MACE-MPA-0+D3(BJ) (machine-learned potential) run on C5H3Cl2HgI2As (C2/c) finished: ΔE_f = -0.11 eV per atom
GGA-PBEsol run on Ni1 O6 Pt1 Sr2 (R-3) finished: volume = 11.6 Å³ per atom
r²SCAN run on Bi2 Ca1 O6 Ti1 (R3) finished: energy at which optical absorption first reaches 10 per micrometre = 3.373 eV, reflectance at 589 nm = 19.49 %, optical constant n at 589 nm = 2.581, 589 nm extinction coefficient = 0.000, optical constant n at 193 nm = 2.269, 193 nm extinction coefficient = 1.660
HSE06+D3 run on C14H12Cl6Si2 (P-1), at 1 GPa finished: volume = 12.6 Å³ per atom; vs measured: C14H12Cl6Si2 (P-1) at ambient pressure: volume = 13.78 Å³/atom (293 K, diffraction)
HSE run on Hf2 O8 Pb2 Zr1 (C2/m), at 20 GPa finished: energy at which optical absorption first reaches 10 per micrometre = 4.800 eV, reflectance at 589 nm = 14.16 %, optical constant n at 589 nm = 2.206, 589 nm extinction coefficient = 0.000, optical constant n at 193 nm = 2.658, 193 nm extinction coefficient = 0.695
rev-vdW-DF2 run on Ba1 O6 Sr1 Ti1 Zr1 (F-43m), +1.5% uniaxial strain along [001] finished: conduction-band effective mass = 0.60 m₀
LDA run on platinum finished: electronic DOS in a window of about ±0.2 eV centered on the Fermi energy = 1.732 states/eV per atom, avg. Fermi velocity v_F = 4.467 10⁵ m/s
rVV10 run on C12H4F4Cl2Se2 (P-1) (remark: doubtful: the cell isn't fully relaxed) finished: volume = 13.3 Å³ per atom
GGA-PBEsol run on Sn2CdS3 (I4/mmm), I4mm order finished: volume = 22.6 Å³ per atom
GGA-PBEsol run on Ni1 Pt2 Ru1 Si4 (Pm) finished: ΔE_f = -0.71 eV per atom
rVV10 run on C4H12Br4FeN (F-43m) (remark: without LO-TO splitting) finished: highest Γ-point phonon frequency = 3077 cm⁻¹
PET-OMAD-S (machine-learned potential) run on Al1 N4 Sc1 Y2 (Cmmm) finished: ΔE_f = -1.55 eV per atom
GGA-PBEsol run on Ni8 Ru1 (I4/mmm) finished: volume = 10.8 Å³ per atom
GGA-PBEsol run on Fe5 Ge1 Ni6 (Immm) finished: net magnetization = 1.29 μ_B/atom
GGA-PBEsol run on Ga2 Pu1 (P6/mmm) finished: volume = 19.3 Å³ per atom
HSE run on Cd1 Cs1 F5 Rb2 (Immm), -2.25% biaxial strain in the (100) plane finished: volume = 20.8 Å³ per atom